HSE06 predicts that SrSi2 in P63/mmc has a calculated E_g of 0.00 eV. As measured, SrSi2 (P4132) has a band gap of 0.04 eV (infrared optical conductivity).

HSE06 predicts that WPt2SSe5 in P3m1 has a calculated E_g of 0.00 eV.

HSE06 gives NaGaAs in C2/m (-3% biaxial strain in (001), no Poisson relaxation) a calculated E_g of 1.00 eV.

r2SCAN+SOC predicts that Al3P2Sb in Cm has a calculated E_g of 0.83 eV.